First-principles data

orthorhombic PtRuNi2Al4 (Amm2) was studied in MACE-MPA-0 (machine-learned potential), where its ΔEf equals -0.76 eV/atom.
hexagonal Ru9Ni (P-6m2) was studied in WC (remark: doubtful: it includes the strain energy of another functional's geometry), where its ΔEf equals 0.03 eV/atom.
Within HSE06 hybrid DFT, Zr3Ni4Ge2Si2 (Immm) (+1% biaxial strain in the (010) plane) is found to have a calculated band gap Eg of 0.00 eV.
Within r2SCAN meta-GGA, tetragonal V3WFe2 (P4/mmm) (lattice parameters set to Ta3WFe2 values) (remark: doubtful) is found to have a calculated band gap Eg of 0.00 eV.
Within r2SCAN meta-GGA, tetragonal Y3NiAg2 (P4/mmm) is found to have a bulk modulus of 77 GPa.
tetragonal CO2 (P4_2/mnm) (at p = 4 GPa) was studied in evGW0@PBEsol, where its calculated band gap Eg equals 10.61 eV.
Within r2SCAN meta-GGA, rhombohedral TaNb2W4Cu (R-3m) is found to have a ΔEf of 0.12 eV/atom.
Within MS2, TaAuGa2 (P4/mmm) is found to have a calculated band gap Eg of 0.00 eV.
Within r2SCAN-L, hexagonal VSn (P6/mmm) is found to have a density of states within about 0.2 eV of the Fermi energy of 0.811 states/eV per atom.
rhombohedral Nb2CoAl3 (R-3m) was studied in MACE-MPA-0 (machine-learned potential), where its Hill shear modulus equals 92.80 GPa, its E_VRH equals 232.4 GPa, its elastic modulus C11 equals 279.6 GPa, its elastic modulus C12 equals 87.58 GPa, its elastic modulus C13 equals 99.61 GPa and its elastic modulus C33 equals 275.6 GPa.
Within DFT (PBEsol), tetragonal LaMgBi2 (I4/mmm) is found to have an atomic volume of 29.1 Å3/atom.
rhombohedral Ga4Al3N7 (R3m) was studied in HSE06 hybrid DFT, where its calculated band gap Eg equals 3.09 eV.
Experiment gives CoSn (P6/mmm) a band gap of 0 eV (metallic, no gap). CoSn (Pm-3m) was studied in LDA+SOC, where its calculated band gap Eg equals 0.00 eV.
Within MGGAC, monoclinic C12H8AuN5O3 (C2) (biaxially strained by +1.5% in the (001) plane, cell otherwise fixed) is found to have a calculated lowest direct bandgap of 1.623 eV.
Measurements on Bi2SeTe2 (R-3m) find a band gap of 0.3 eV. Within HSE06 hybrid DFT, tetradymite-type Bi2SeTe2 (R-3m) is found to have a calculated band gap Eg of 0.67 eV.
rhombohedral CaBiO3 (R-3) was studied in Hartree-Fock, where its 50th-percentile optical transition energy equals 14.12 eV.
Within optB88-vdW, monoclinic C8H6Se2 (P2_1/c) (remark: doubtful: it includes the strain energy of another functional's geometry) is found to have a ΔEf of 0.12 eV/atom.
Within r2SCAN meta-GGA, tetragonal NbW4Mo5 (P4/mmm) (uniaxially strained by +2% along [001], zero transverse strain) (remark: doubtful) is found to have an E(ε) − E(0) of 9.703 meV per atom.
tetragonal Ge2OF2 (P4_2/nmc) was studied in WC (remark: doubtful: it includes the strain energy of another functional's geometry), where its ΔEf equals -1.64 eV/atom.
Mo2Co3Si (P63/mmc) (on the lattice of Mn2Co3Si) was studied in r2SCAN meta-GGA, where its bulk modulus equals 253 GPa.
hexagonal Ga4SiC4 (P6_3mc) was studied in r2SCAN meta-GGA, where its bulk modulus equals 157 GPa.
tetragonal CrS2 (I-42d) was studied in DFT-LDA, where its atomic volume equals 18.7 Å3/atom.
Within DFT (PBEsol), tetragonal UFe2Ge2 (I4/mmm) ([001] axis strained uniaxially by +2%) is found to have a spin polarization near the Fermi level of 52.43 % and a σ_uniaxial (tensile > 0) of 3.350 GPa.
cotunnite (PbCl2) (Pnma) (+0.75% shear strain between [010] and [100]) was studied in DFT (PBEsol) (remark: doubtful), where its me* equals 0.59 m_e.
Within r2SCAN meta-GGA, orthorhombic LiCa5Ag5Sn (Imm2) is found to have a ΔEf of -0.32 eV/atom.
In the lab, MgZnO2 (alloy, P63mc) shows a band gap of 4.5 eV (film). Within HSE06@PBE, monoclinic MgZnO2 (Pm) is found to have a calculated lowest direct bandgap of 3.775 eV.
orthorhombic SrNa2SiTe4 (I222) was studied in SOGGA, where its calculated lowest direct bandgap equals 0.957 eV.
orthorhombic CrMn3Ni2 (Amm2) ((001) biaxial strain, ε = +1.6%) was studied in r2SCAN meta-GGA, where its atomic volume equals 10.7 Å3/atom.
Within HSE06 hybrid DFT, rhombohedral LaCuO3 (remark: doubtful: it includes the strain energy of another functional's geometry) is found to have a ΔEf of -1.95 eV/atom.
monoclinic BaAs2O6 (C2/c) (uniaxially strained by +1.5% along [001], zero transverse strain) was studied in HSE06 hybrid DFT, where its calculated lowest direct bandgap equals 4.926 eV, its E(ε) − E(0) equals 1.328 meV per atom and its σ_uniaxial (tensile > 0) equals 2.370 GPa.
triclinic C10H10O4S2 (P-1) (at p = 6 GPa) was studied in rVV10, where its calculated lowest direct bandgap equals 2.731 eV.
rhombohedral MoWIr6Ge8 (R3) (at p = 16 GPa) was studied in r2SCAN meta-GGA, where its atomic volume equals 14.1 Å3/atom.